DFT results

Calculations on RuNiGeSi (Pm) with DFT-PBE yield a mean atomic volume of 13.7 Å³ per atom.
With DFT-PBEsol, we obtain for CoAg3 (Cmmm) a mean atomic volume of 15.3 Å³ per atom.
Calculations on tetragonal zirconia with DFT-PBE yield a mean atomic volume of 11.6 Å³ per atom. In the lab, it shows a volume of 11.13 Å³/atom (diffraction).
With DFT-PBEsol, we obtain for BaInAs (P3m1) a mean atomic volume of 31.9 Å³ per atom.
With SevenNet-l3i5+D3(BJ) (machine-learned potential), we obtain for Cd3 In2 O8 Sn1 (Cm, monoclinic) (+0.8% equibiaxial strain in (010)) a mean atomic volume of 14.7 Å³ per atom.
Calculations on sodium arsenide (Na₃As) (Fm-3m, cubic) with SevenNet-0+D3(BJ) (machine-learned potential) yield a mean atomic volume of 21.5 Å³ per atom. In experiments on Na3As (P63/mmc), the volume is 25.17 Å³/atom (diffraction).
With PBE+D3(BJ), we obtain for BiSbTe3 (Cm) (Cm order with 48% unlike pairs) a mean atomic volume of 32.6 Å³ per atom.
Calculations on K3 Li4 Na1 S4 (P-43m, cubic) with PET-OMAD-S+D3(BJ) (machine-learned potential) yield a mean atomic volume of 22.6 Å³ per atom.
Calculations on Cd1 O4 Sn1 Zn2 (Imm2, orthorhombic) (external pressure of 2.5 GPa) with PBEsol+D3 yield a mean atomic volume of 13.7 Å³ per atom.
With MACE-MPA-0 (machine-learned potential), we obtain for Fe1 Mn1 O2 (I4₁/amd, tetragonal) (remark: doubtful: it relaxed to a cell whose proportions differ from the given one's by over 8%) a mean atomic volume of 11.5 Å³ per atom.
Calculations on Br4 Cl1 Li5 (I4/mmm, tetragonal) with SevenNet-l3i5 (machine-learned potential) yield a mean atomic volume of 20.3 Å³ per atom.
With PET-OMat-S (machine-learned potential), we obtain for Cd1 Ge2 Mg1 O4 (P4mm, tetragonal) a mean atomic volume of 15.6 Å³ per atom.
With PET-OMat-S+D3(BJ) (machine-learned potential), we obtain for C7 Pb1 Si4 (P-6, hexagonal) (uniaxial strain ε = +1.5% along [1-100]) a mean atomic volume of 13.1 Å³ per atom.
With DFT-PBE, we obtain for C6 Ge1 Si3 (Cm, monoclinic) (+2% equibiaxial strain in (001)) a mean atomic volume of 10.2 Å³ per atom.
Calculations on As1 La1 Te1 (Pnma, orthorhombic) (+1.2% equibiaxial strain in (001)) with PET-OMat-S (machine-learned potential) yield a mean atomic volume of 29.4 Å³ per atom. Experimentally, unstrained As1 La1 Te1 (Pnma) has a volume of 28.05 Å³/atom (153 K, diffraction).
With DFT-PBE, we obtain for Ge1 Ru2 Si1 (P2₁, monoclinic) (uniaxial strain ε = -0.75% along [010]) a mean atomic volume of 13.9 Å³ per atom.
Calculations on O2 Pb1 Se1 Zr1 (P4/mmm, tetragonal) (external pressure of 15 GPa) with MACE-MPA-0 (machine-learned potential) yield a mean atomic volume of 17.1 Å³ per atom.
With DFT-PBE, we obtain for Ca1 O6 Zn1 Zr2 (P4/mmm, tetragonal) a mean atomic volume of 14.2 Å³ per atom.
With DFT (LDA), we obtain for As1 In2 P1 (Cm, monoclinic) (uniaxial strain ε = -2% along [100]) a mean atomic volume of 26.0 Å³ per atom.
With CHGNet 0.3.0 (machine-learned potential), we obtain for FeSb2 (Pnnm) a mean atomic volume of 20.3 Å³ per atom. Experiment gives it a volume of 20.94 Å³/atom (diffraction).
With DFT-PBEsol, we obtain for NbAg (P4/nmm) (-1% biaxial strain in the (001) plane) a mean atomic volume of 17.2 Å³ per atom.
With DFT-PBEsol, we obtain for Cu2 Se2 Tl1 (I4/mmm, tetragonal) (uniaxial strain ε = +3% along [100]) a mean atomic volume of 20.4 Å³ per atom.
Calculations on MgZnO2 (Pmc21) (+3% uniaxial strain along [100]) with PET-MAD-S 1.6 (machine-learned potential) yield a mean atomic volume of 11.9 Å³ per atom.
Calculations on zinc-blende copper(I) bromide (-1% equibiaxial strain in (111)) with GFN1-xTB (tight binding) yield a mean atomic volume of 24.3 Å³ per atom. In the lab, unstrained CuBr (F-43m) shows a volume of 23.09 Å³/atom (diffraction).
With DFT-PBE, we obtain for Au1 In1 Na6 S4 (R-3, rhombohedral) a mean atomic volume of 25.8 Å³ per atom.
With PET-OMat-S (machine-learned potential), we obtain for BaSnN2C2S2Cl2 (Pm) (+0.8% biaxial strain in the (001) plane) a mean atomic volume of 23.7 Å³ per atom.
Calculations on SnReSe4 (P2/m) with rev-vdW-DF2 yield a mean atomic volume of 23.2 Å³ per atom.
With PET-MAD-S 1.6 (machine-learned potential), we obtain for baddeleyite titanium dioxide a mean atomic volume of 9.8 Å³ per atom. Experimentally, it has a volume of 8.68 Å³/atom (diffraction).
Calculations on Ge2 Si1 Sn1 (R3m, rhombohedral) (-3% equibiaxial strain in (0001)) with GFN1-xTB (tight binding) yield a mean atomic volume of 24.6 Å³ per atom.
With DFT-r2SCAN, we obtain for TiTaNb2Ni8 (R3m) a mean atomic volume of 12.6 Å³ per atom.
Calculations on Cu2 O4 Pb1 Zn1 (P-3m1, trigonal) with DFT-PBE (remark: doubtful) yield a mean atomic volume of 15.0 Å³ per atom.
With PET-OMat-S (machine-learned potential), we obtain for HfTaNbZrO8 (Cmm2) (+3% uniaxial strain along [100]) a mean atomic volume of 12.9 Å³ per atom.